Calculated properties

Na2H2OSe (space group Pm), on the lattice of Na2H2OS by HSE06@PBE → calculated energy gap 3.4 eV
Cs2PtI6 (space group Fm-3m) by HSE06@PBE → calculated energy gap 1.3 eV; vs measured: band gap = 1.3 eV (powder, experimental gap)
zabuyelite (lithium carbonate) (space group #15), ε_biax = -0.75% in the (100) plane by DFT (PBE) → volume 10 Å³ per atom; vs measured: unstrained Li2CO3 (C2/c): volume = 9.74 Å³/atom (diffraction)
Nb5WC3B3 (space group #156), external pressure of 7.5 GPa by DFT (PBE) → volume 11 Å³ per atom
cubic strontium zirconate (space group #221) by HSE06@PBE → calculated energy gap 5.2 eV
MoTaCSi (space group #160) by SevenNet-l3i5 (machine-learned potential) → E_f -0.4 eV per atom
Pb2CuCdO4 (space group #123) by DFT (PBE) (remark: doubtful) → shortest Cd–X distance (X in the first shell) 1.987 angstrom, maximum first-shell Cd–neighbour separation r_max 1.987 angstrom
RuCo2Cu (space group Imm2) by SCAN → total magnetic moment per atom 1.0 Bohr magnetons per atom
copper(I) phosphide (Cu3P) (space group #164) by DFT (PBEsol) → volume 12 Å³ per atom; vs measured: volume = 13.03 Å³/atom (diffraction)
HfTa4NbC6 (space group #156), +1.2% axial strain in the [11-20] direction by PET-OMat-S (machine-learned potential) → strain energy Es 2.069 meV/atom, σ (uniaxial, tension positive) 4.809 GPa
TiTaAl6 (space group #65) by PET-OMAD-S (machine-learned potential) → volume 16 Å³ per atom
CoMnO3 (space group R-3) by DFT (r2SCAN) → total magnetic moment per atom 0.0 Bohr magnetons per atom; vs measured: saturation moment per atom = 0.144 μB (ilmenite, extrapolated to 0 K and infinite field)
ordered Ge0.2Si0.8 (space group #160), ε_biax = -1% in the (10-10) plane by PET-OMAD-S (machine-learned potential) → volume 20 Å³ per atom
Co2NI (space group #115) by hybrid DFT (HSE06) → calculated energy gap 0.0 eV
RuWCN (space group #25) by DFT (LDA) → density of electronic states g(E) within roughly 0.2 eV on either side of the Fermi level 0.786 states/eV per atom, Fermi-surface average of vF 3.029 10⁵ m/s, largest on-site spin moment 0.000 μB
defect chalcopyrite cadmium gallium selenide, ε_biax = +0.75% in the (110) plane by DFT (r2SCAN) → volume 26 Å³ per atom; vs measured: unstrained CdGa2Se4 (I-4): volume = 25.28 Å³/atom (diffraction)
Cu3Sn (space group #194), +1.5% axial strain in the [1-100] direction by DFT (PBEsol) → σ (uniaxial, tension positive) 0.973 GPa
TiSiO4 (space group Cmmm) by DFT (PBEsol) → calculated direct gap Eg,dir 0.895 eV
ordered Sn0.5Ge0.5S2, two-dimensional structure by hybrid DFT (HSE06) → EA 5.4 eV
PtCoSi (space group #216) by PET-OMat-S (machine-learned potential) → isotropic aggregate VP 5.004 km s⁻¹, transverse acoustic velocity vT in polycrystalline form 2.414 km s⁻¹, Debye temperature from elastic wave velocities 335.6 K
LuGaSb (space group #74) by DFT (PBE) → volume 25 Å³ per atom
MnCoNi2 (space group #47), +1% axial strain in the [001] direction by MEAM (force field) → strain energy Es 0.650 meV/atom, σ (uniaxial, tension positive) 1.806 GPa
MnTiSe2Br2 (space group Pmm2) by PBE+D2 (remark: doubtful: it includes the strain energy of another functional's geometry) → E_f -1.0 eV per atom
tellurium dibromide (TeBr2) (space group #136), external pressure of 2 GPa by r²SCAN+D3(BJ) → electron band mass 0.37 m_0